Within HSE06+D3, beta-CuI (P-3m1, #164) is found to have an average volume per atom of 25.3 Å³ per atom. Measurements on CuI (F-43m) find a volume of 27.74 Å³/atom (diffraction).

Na<sub>3</sub>DyCl<sub>6</sub> (C2, #5) was studied in r2SCAN+rVV10, where its average volume per atom equals 25.7 Å³ per atom. When Na3DyCl6 (P21/c) is measured, the volume is 25.48 Å³/atom (293 K, diffraction).

Within PBEsol, AlAsO4 (Cmcm) is found to have a density ρ of 4.36 g cm⁻³. Experimentally, AlAsO4 (trigonal, P3121) has a density of 3.359 g/cm³.

Within a Pourbaix diagram (r2SCAN, with tabulated energies of ions and oxides), Tl<sub>2</sub>Re<sub>3</sub>Se<sub>6</sub> (C2/c, #15) (pH: 7) is found to have a Gibbs free energy relative to the stable Pourbaix phases at 1.23 V and pH 7 of 3.47 eV atom⁻¹, an atomic fraction lost to dissolution or gas evolution at pH 7 and 1.23 V (excluding O and H) of 82 % and a volume of oxygen-bearing solid decomposition products relative to the original volume at 1.23 V and pH 7 of 0.3.